DFT results

crystal	space group	case	functional	remark	result	experiment
Fe₈Co₂AlSn	I4/mmm	-	PET-OMat-S (machine-learned potential)	-	G_Hill 73.02 GPa; aggregate Young's modulus Y (VRH) 180.8 GPa; elastic tensor component C11 229.6 GPa; elastic tensor component C12 22.12 GPa; elastic tensor component C13 89.26 GPa; elastic tensor component C33 173.8 GPa	-
Hf₃TaCN₃	Pm3̄m	-	OFR2	-	density of electronic states g(E) within roughly 0.2 eV on either side of the Fermi level 0.301 states/eV per atom	-
RbKLiP	P63mc	-	PET-OMat-S (machine-learned potential)	-	volume 33.4 Å3/atom	-
K₂PdS₂	Cmc2₁	-	MS-B86bl	-	volume 26.3 Å3/atom	-
SrLuSb	I4/mmm	-	r²SCAN	-	formation energy from the elements -0.94 eV atom⁻¹	-
Rb₂TlI₃	Immm	-1.5% biaxial strain in the (001) plane	HISS+SOC	-	calculated lowest direct bandgap 3.767 eV; strain energy 1.444 meV atom⁻¹; half-trace of the in-plane stress tensor (compression negative) -0.329 GPa	-
ZrTiSnS₆	P3m1	-2% uniaxial strain along [11-20]	PET-OMAD-S+D3(BJ) (machine-learned potential)	without LO-TO splitting	highest-frequency Γ mode without LO–TO splitting 377 1/cm	-
NiAl₃	C2/m	-1% uniaxial strain along [100]	HSE06	doubtful: it relaxed to a cell whose proportions differ from the given one's by over 8%	volume 14.1 Å3/atom	-
SrCuAgSnSSe₃	P1	-	r²SCAN	-	volume 25.4 Å3/atom	-
Ba₂PI	P3̄m1	-	TASK	-	conduction-band effective mass 0.60 m₀	-
wurtzite CdS	P63mc	-	RS-DDH	-	calculated lowest direct bandgap 2.287 eV	band gap 2.4 eV (bulk)
InAl2P2Bi	Cm	on the lattice of InAl2P2Sb	B1WC	-	calculated lowest direct bandgap 1.381 eV	-
Hg₃ZnS₃Te	R3m	-	TPSSh	-	calculated electronic band gap 0.56 eV	-
Ba₆SrCa₂Zn₃	Cmm2	-	HISS+SOC	-	calculated electronic band gap 0.00 eV	-
TiNbMo₃	R3m	-	MACE-MPA-0 (machine-learned potential)	-	volume 16.3 Å3/atom	-
CsLiPdF6	P312	-	SevenNet-0 (machine-learned potential)	without LO-TO splitting	highest-frequency Γ mode without LO–TO splitting 584 1/cm	-
La₂AuCu	P4/mmm	-	PBEsol	-	elastic tensor component C13 53.68 GPa; elastic tensor component C33 74.06 GPa; elastic tensor component C44 23.43 GPa; Drude plasma energy ħω_p averaged over directions 5.081 eV; in-plane Drude plasma frequency 5.303 eV; intraband plasma energy for polarisation parallel to the c axis 4.607 eV	-
Cs₂HgSiSe₄	I4̄	-	PET-OMAD-S (machine-learned potential)	-	volume 32.7 Å3/atom	-
Mg₂Zn₂S₃Te	Amm2	-2.4% uniaxial strain along [010]	PBE0+SOC	-	calculated electronic band gap 2.61 eV	-
B19 MoPt	-	+1% uniaxial strain along [001], other dimensions held	HSE06	-	density of electronic states g(E) within roughly 0.2 eV on either side of the Fermi level 0.395 states/eV per atom; ⟨v_F⟩ 5.891 10⁵ m/s; strain energy 2.412 meV atom⁻¹; longitudinal stress in uniaxial tension (+) or compression (−) 5.146 GPa	-
TaGeSe₂	P6̄m2	-	LAK	-	formation energy from the elements -0.39 eV atom⁻¹	-
cubic BAs	F4̄3m	-	PET-OMat-S (machine-learned potential)	-	volume 14.0 Å3/atom	volume 13.63 Å³/atom (diffraction)
Zr4Fe4AlGa	C2/m	-	SevenNet-l3i5 (machine-learned potential)	-	G_Hill 27.91 GPa; aggregate Young's modulus Y (VRH) 78.16 GPa; highest Gamma-point phonon wavenumber of the calculated cell 323.5 1/cm; formation energy referenced to the Immm phases of Zr₂Fe₂Al and Zr₂Fe₂Ga -2.237 meV atom⁻¹; ν_H 0.400; polycrystalline longitudinal elastic wave velocity v_l 4.881 km/s	-
NaInSnF₆	P312	+1% biaxial strain in the (0001) plane	r²SCAN	-	strain energy 0.469 meV atom⁻¹; half-trace of the in-plane stress tensor (compression negative) 0.414 GPa	-
HfVSi2O7	C2	-	HSE06	-	volume 11.7 Å3/atom	-
Sn₅Ge₄Si₃	Cm	-	PBEsol	-	frequency of the lowest Γ-point optical mode (negative values denote imaginary frequencies) 20.92 1/cm	-
CO₂	P4₃2₁2	-	PBEsol	-	bulk modulus K 132 GPa	CO2 (I, Pa-3): bulk modulus 6 GPa (high-pressure phase, zero-pressure value)
Mg₆NPSb₂	Fm3̄m	-	PBEsol	-	frequency of the lowest Γ-point optical mode (negative values denote imaginary frequencies) -76.01 1/cm; birefringence n_∥ − n_⊥ relative to the optic axis 0.000	-
Sn₃S₂Se₂Te₂	P3m1	-	r2SCAN+rVV10	-	frequency of the lowest Γ-point optical mode (negative values denote imaginary frequencies) 18.20 1/cm	-
WMoSi4	P4/nmm	-	HSE06	-	calculated electronic band gap 0.00 eV	-
LaCoRh	Imma	-	HISS	not the ground state; doubtful	volume 19.0 Å3/atom	-
BeCdSe2	Pmn21	-	TASK	-	conduction-band effective mass 0.23 m₀	-